Calculated properties

Q: What does PBE give for Sr2PbO4 in I4/mmm (at 4 GPa)?
A: The theoretical Eg is 1.5 eV.
Measurements on Sr2PbO4 (orthorhombic Pbam) at ambient pressure find a band gap of 1.75 eV (powder, 300 K, UV-Vis diffuse reflectance).

Task: estimate the PBE result for GdB6 in Pm-3m.
Answer: formation enthalpy -0.5 eV/atom

Task: estimate the PBE result for MoP in P-6m2.
Answer: density of electronic states g(E) within roughly 0.2 eV on either side of the Fermi level 0.409 states/eV per atom and mean Fermi speed 5.987 10⁵ m/s

Q: What does optB88-vdW give for 1T-PtSe2 (remark: doubtful: it relaxed to a cell whose proportions differ from the given one's by over 8%)?
A: The incompressibility is 43 GPa.

Task: estimate the rSCAN result for HfNbN2 in C2 (remark: doubtful: it includes the strain energy of another functional's geometry).
Answer: formation enthalpy -1.6 eV/atom

Q: What does PBEsol give for Pb2HfSnO6 in P4/mmm?
A: The me* is 0.28 m₀.

Task: estimate the RPBE result for TaWAl6 in P-6m2.
Answer: density of electronic states g(E) within roughly 0.2 eV on either side of the Fermi level 0.623 states/eV per atom

Q: What does LDA give for InGaS2 in P-6m2 ((0001) biaxial strain, ε = +4.5%)?
A: The energy relative to the unstrained structure is 30.42 meV/atom and the avg. in-plane stress (+ = tension) is 4.475 GPa.

Task: estimate the r²SCAN result for BaCaLaAsO6 in F-43m.
Answer: me* 0.46 m₀

Task: estimate the LDA result for Mg3GaAlO6 in R3m (+1.5% uniaxial deformation along [0001]).
Answer: me* 0.33 m₀

Q: What does revPBE give for CoMn in R-3m ([11-20], [0001] shear strain component = +1.2%)?
A: The theoretical Eg is 0.0 eV.

Task: estimate the WC result for PtNi2 in P21/m (ferromagnetic).
Answer: density of electronic states g(E) within roughly 0.2 eV on either side of the Fermi level 1.593 states/eV per atom, spin polarisation near the Fermi level -70.29 % and maximum spin magnetic moment on a single atom 0.784 Bohr magnetons

Task: estimate the HSE06 result for Sn3SiC4 in P-43m ((001) biaxial strain, ε = -2.4%).
Answer: theoretical Eg 2.2 eV

Q: What does PBE give for PtNiGeSi in P21 (-1.5% uniaxial deformation along [100])?
A: The density of electronic states g(E) within roughly 0.2 eV on either side of the Fermi level is 0.431 states/eV per atom, the energy relative to the unstrained structure is 0.921 meV/atom and the stress along the uniaxial loading direction (positive for tension) is -1.298 GPa.

Q: What does HSE06@PBE give for ZnN2H4Te in P21?
A: The theoretical minimum direct band gap is 3.237 eV.

Task: estimate the PET-MAD-S 1.6 (machine-learned potential) result for MgAg2 in Fd-3m (remark: without LO-TO splitting).
Answer: highest optical phonon frequency at Γ 252 cm-1

Q: What does MACE-MPA-0 (machine-learned potential) give for ZnCdSe2 in P3m1 ((0001) biaxial strain, ε = +3.6%)?
A: The atomic volume is 28 Å^3/atom.

Q: What does GLLB-SC give for Pb6SeTe5 in P2/m ([100], [001] shear strain component = +4.5%)?
A: The orientationally averaged effective hole mass (harmonic average) is 0.118 m₀.

Task: estimate the r²SCAN result for KLaV2O6 in P4/mmm (remark: doubtful).
Answer: spin polarisation near the Fermi level 99.89 %

Q: What does LDA give for CsS2O6 in R-3m (remark: doubtful: it includes the strain energy of another functional's geometry)?
A: The formation enthalpy is -1.2 eV/atom.

Task: estimate the PBE result for FePd3Pb2Sb2 in Cmc21.
Answer: formation enthalpy -0.1 eV/atom

Q: What does PBEsol give for Cr4CN3 in Pmmm?
A: The formation enthalpy is -0.4 eV/atom.

Q: What does optB88-vdW give for 3C-SiC in F-43m (remark: doubtful: it includes the strain energy of another functional's geometry)?
A: The structural energy difference relative to the R3m form is -1.30 meV/atom.

Task: estimate the PBE result for P2WO8 in Pnnm.
Answer: me* 1.04 m₀

Task: estimate the r²SCAN result for WMoO6 in Imma (at 1.5 GPa).
Answer: distance from Mo to its farthest first-shell neighbor 1.893 Å and (V − V0)/V0 -1.126 %

Task: estimate the PBE result for K2HI in P4/mmm (at 1 GPa).
Answer: atomic volume 30 Å^3/atom

Task: estimate the r²SCAN result for Mo6GaP in Pm-3.
Answer: density of electronic states g(E) within roughly 0.2 eV on either side of the Fermi level 0.427 states/eV per atom

Task: estimate the PBEsol result for Te in Pm-3m.
Answer: density of electronic states g(E) within roughly 0.2 eV on either side of the Fermi level 0.534 states/eV per atom and mean Fermi speed 16.40 10⁵ m/s

Q: What does PBE give for AlGaNP in Pm (+2.25% shear strain between [001] and [100])?
A: The lowest Γ-point phonon frequency excluding acoustic modes (imaginary reported as negative) is 58.52 cm-1.

Task: estimate the PBEsol result for Mg3ZnSi4N8 in P1.
Answer: orientationally averaged effective hole mass (harmonic average) 1.206 m₀

Q: What does PET-OMat-S (machine-learned potential) give for ScSn3Si4 in Pm-3m ((001) biaxial strain, ε = -0.75%)?
A: The energy relative to the unstrained structure is 1.418 meV/atom and the avg. in-plane stress (+ = tension) is -1.464 GPa.

Q: What does MACE-MPA-0+D3(BJ) (machine-learned potential) give for LiBiO3 in R-3c?
A: The elastic stiffness coefficient c44 is 55.13 GPa.